Calculated properties

## SnTlCl<sub>3</sub> [No. 161]
r2SCAN meta-GGA results
energy of formation: -1.1 eV per atom

## Zn<sub>8</sub>BN [No. 156]
r2SCAN meta-GGA results
net moment: 0.0 μB per atom

## Zn2ScSbO6 [R3]
HSE06 hybrid DFT results
calculated band gap: 4.6 eV

## MgLi<sub>2</sub>SiO<sub>4</sub> [No. 82], temperature: 300, bands: hse06, doping: 20
Boltzmann transport with scattering in proportion to the density of states (r2SCAN's bands fitted to HSE06's, without spin-orbit coupling) results
Seebeck coefficient with 10²⁰ electrons per cm³ at 300 K, with scattering in proportion to the density of states: -45 μV/K
Seebeck coefficient with 10²⁰ holes per cm³ at 300 K, with scattering in proportion to the density of states: 378 μV/K

## Sr2GaN2I [R-3m]
r2SCAN+rVV10 results
density-of-states mass of the electrons: 0.42 mₑ
electron mass in the lightest direction: 0.36 mₑ
electron mass in the heaviest direction: 0.49 mₑ
electrons' distance to the next band at their edge: 2.60 eV
density-of-states mass of the holes: 10.30 mₑ
hole mass in the lightest direction: 3.73 mₑ

## Ru<sub>4</sub>ThCeB<sub>4</sub> [No. 22]
r2SCAN meta-GGA results
energy of formation: -0.6 eV per atom

## KAlAs2O7 [P-1]
the Bethe-Salpeter equation (on r2SCAN's bands, from G0W0's gap) results
calculated photon energy of the first bright exciton (counted from G0W0's gap): 6.22 eV

## Pt<sub>2</sub>K<sub>2</sub>B [No. 227]
DFT (PBEsol) results
net moment: 0.0 μB per atom

## Ta<sub>2</sub>TiS<sub>6</sub> [No. 162]
r2SCAN+rVV10 results
volume: 19 Å³ per atom

## KNbO3 [R-3]
HSE06 hybrid DFT results
energy of formation: -2.6 eV per atom
expt.: KNbO3 (orthorhombic perovskite, Amm2): formation enthalpy = -2.769 eV/atom (powder, 298 K, oxide melt solution calorimetry with thermochemical cycle)

## AgNO<sub>3</sub>·H<sub>2</sub>O [No. 5]
r2SCAN+D4 results
net moment: 0.0 μB per atom

## PtAcSi<sub>3</sub> [No. 107]
r2SCAN meta-GGA results
resistivity at 300 K of a square wire 8 nm wide in r2SCAN: 26.2 μΩ cm

## cubic Y2O3 [Ia-3], temperature: 300
Boltzmann equation in PBEsol results
mean lattice thermal conductivity at 300 K by the Boltzmann equation in PBEsol: 12.58 W/(m K)
lattice thermal conductivity in its worst direction at 300 K by the Boltzmann equation in PBEsol: 12.58 W/(m K)
ratio of the best direction's lattice thermal conductivity to the worst's at 300 K by the Boltzmann equation in PBEsol: 1.00
mean width of the phonons, as a share of their frequency, at 300 K by the Boltzmann equation in PBEsol: 1.3 %
share of the lattice thermal conductivity that is tunnelling between modes at 300 K by the Boltzmann equation in PBEsol: 7 %
expt.: thermal conductivity = 13.4 W/(m K) (cubic, single crystal)

## LuTlSi<sub>2</sub>O<sub>7</sub> [No. 5]
r2SCAN meta-GGA results
net moment: 0.0 μB per atom

## TiNa<sub>2</sub>O<sub>3</sub> [No. 15]
evGW0 results
calculated band gap: 6.9 eV

## NbTiLaO<sub>6</sub> [No. 146]
HSE06 hybrid DFT results
calculated least direct gap: 3.68 eV